- Pb₂STe₄Zn₃ (space group R3m): HISS atomic volume 32.4 Å³ per atom
- Li2BaCdSb2 (space group C2/m): r2SCAN (remark: without LO-TO splitting) ω_max(Γ) 326 cm-1
- Cu₂NiZn (space group P4/mmm): HSE06 density of states within about 0.2 eV of the Fermi energy 0.220 states/eV per atom, mean carrier speed at the Fermi energy 8.504 10⁵ m/s
- o-zirconium(IV) nitride: MS-B86bl (remark: doubtful: it includes the strain energy of another functional's geometry) E_form -1.48 eV atom⁻¹
- K3Mg2F7 (space group I4/mmm): r2SCAN E_form -3.47 eV atom⁻¹
- Al₃CuSi₂Zr₃ (space group P6̄2m): r2SCAN density 5.283 g/cm3, mean nearest-neighbour distance 2.581 Å, length of lattice vector a 6.737 Å, c-axis length 3.793 Å, average of the 9 shortest interatomic distances from the Si site 2.734 Å
- ordered NaCd₀.₅Zn₁.₅Al₀.₅Ga₀.₅O₄ (space group P1): HSE06 m_e* 0.32 m0
- magnesium telluride (space group P4₂/mnm), under 1 GPa pressure: PET-MAD-S 1.6 (machine-learned potential) atomic volume 34.2 Å³ per atom [lab value: MgTe (P63mc) at ambient pressure: volume 33.00 Å³/atom (diffraction)]
- ordered Na₀.₅Li₁.₅SnO₃ (space group P1): LDA hole effective mass (harmonic mean over directions) 1.917 m0
- AlAuTi (space group Immm): EAM (force field) atomic volume 18.0 Å³ per atom
- Ag2HgSiS4 (space group I-42m): r2SCAN (remark: doubtful: two programs disagree under PBEsol) hole effective mass (harmonic mean over directions) 0.936 m0
- AgGe₃Sr (space group I4mm): PBEsol frequency of the lowest Γ-point optical mode (negative values denote imaginary frequencies) 71.72 cm-1
- cubic ferroferric oxide, under 20 GPa pressure: r²SCAN+rVV10 (remark: doubtful: the run may have ended in a false, metastable or unconverged electronic or spin state) net magnetic moment μ 2.00 μB per atom [lab value: Fe3O4 (Fd-3m) at ambient pressure: saturation moment per atom 0.6 μB (0 K)]
- Al₂SSn (space group I4̄2d): PET-OMAD-S (machine-learned potential) bulk modulus 54 GPa
- FeGaRhZr (space group F4̄3m), under biaxial strain of +0.75% in the (001) plane: HSEsol atomic volume 14.3 Å³ per atom
- CaO₂SSi (space group P4mm): r2SCAN m_e* 0.33 m0